Calculated properties

compound, symmetry, system, method, remark, result, experiment
monoclinic TaNbRu6, C2/m, "neutral Ta vacancy, pure-element reservoirs, 32-atom supercell", SevenNet-l3i5 (machine-learned potential), -, defect formation energy 3.2 eV, -
SnCu, -, "film, in (10-10) orientation,, ≈11-Å-thick layer", LDA, doubtful, DOS within ~0.2 eV of E_F 0.471 states/eV per atom, -
monoclinic Hf2W2N5(010), C2/m, film thickness 6.4 Å, rev-vdW-DF2, -, DOS within ~0.2 eV of E_F 0.337 states/eV per atom, -
trigonal NbHf2S2Te4, P3m1, "Se substituting for S (next to 3 Hf), 1 of 8 replaced", PBE+D3(BJ), -, "unit-cell parameter a 3.688 Å; cell parameter along the c axis 19.16 Å; ⟨d_NN⟩ (dopant site, 3-fold coordination) 2.648 Å; change in cell volume per atom 0.467 %", -
monoclinic CoGe(110), C2/m, film thickness 10.6 Å, BLYP, -, DOS within ~0.2 eV of E_F 0.762 states/eV per atom, -
Ge2SbAuTe5, P3m1, "(11-20) surface, 6.5 Å film", PBE, -, E_vac − E_CBM 4.4 eV, -
δ-TiN, -, -, PBEsol, -, enthalpy of formation -2.0 eV atom⁻¹, "formation enthalpy -334 kJ/mol, or -1.73 eV/atom"
orthorhombic Li4TiO4, Cmcm, -, PBEsol, -, unit-cell parameter a 7.892 Å; b-axis lattice constant 7.377 Å; cell parameter along the c axis 6.108 Å, -
zinc blende AlSb, -, -, mBJ, -, computed widest band gap in the vicinity of the Fermi level 1.834 eV; computed energy of the lowest unoccupied state relative to the highest occupied state 1.834 eV, band gap 1.63 eV (300 K)
orthorhombic Ti2SiGe, Pmmm, -, MACE-MPA-0 (machine-learned potential), -, G_VRH 35.92 GPa; Young's modulus (Voigt–Reuss–Hill average) 97.51 GPa, -
tetragonal CaPd2As2, I4/mmm, -, PBEsol, -, DOS within ~0.4 eV of E_F 0.401 states/eV per atom, -
rhombohedral B2NP(11-20), R3m, film thickness 5.8 Å, PBE, "doubtful: the cells may differ in a second way, such as a distortion that only some of them made, so their differences needn't come from the stated change", "computed direct gap E_g,dir 1.160 eV", -
hexagonal NaSnN, P63mc, "Sb substituting for Sn, 1 of 8 replaced", PBE+D3, doubtful: it includes the strain energy of another functional's geometry, substitution energy 1.0 eV, -
hexagonal Ti2GaAs3, P-6m2, "neutral Ti antisite on the Ga site, pure-element reservoirs, 24-atom supercell", PBEsol, -, defect formation energy -1.8 eV, -
hexagonal KHgSb, P63/mmc, "neutral Hg antisite on the Sb site, pure-element reservoirs, 24-atom supercell", MACE-MPA-0 (machine-learned potential), -, defect formation energy 0.7 eV, -
LaScTa2O8, C2, -, MACE-MPA-0 (machine-learned potential), -, enthalpy of formation -3.3 eV atom⁻¹, -
tetragonal RhPt(110), P4/mmm, film thickness 5.8 Å, PBEsol, -, work function Φ 5.5 eV, -
cubic Fe3Sn(110), Fm-3m, film thickness 8.4 Å, MACE-MPA-0 (machine-learned potential), -, surface formation energy 1.4 J m⁻², -
rhombohedral Hf2CS, R-3m, "neutral S vacancy, pure-element reservoirs, 28-atom supercell", LDA, doubtful: it includes the strain energy of another functional's geometry, defect formation energy 4.1 eV, -
beta-MoB2, R-3m, -, PBE, -, DOS within ~0.4 eV of E_F 0.293 states/eV per atom, -
hexagonal MnFeP, P-62m, -, PBEsol, -, net magnetization 1.3 μB per atom, -
Ge2SeTe, Cm, -, SevenNet-l3i5 (machine-learned potential), -, G_VRH 14.71 GPa; Young's modulus (Voigt–Reuss–Hill average) 38.02 GPa; ν_VRH 0.292, -
monoclinic CoAgCu(010), P21/m, film thickness 6.7 Å, MACE-MPA-0 (machine-learned potential), -, surface formation energy 1.1 J m⁻², -
Pd, Fm-3m, -, PBE, -, cell volume per atom 15 Å³ per atom, volume 14.75 Å³/atom (diffraction)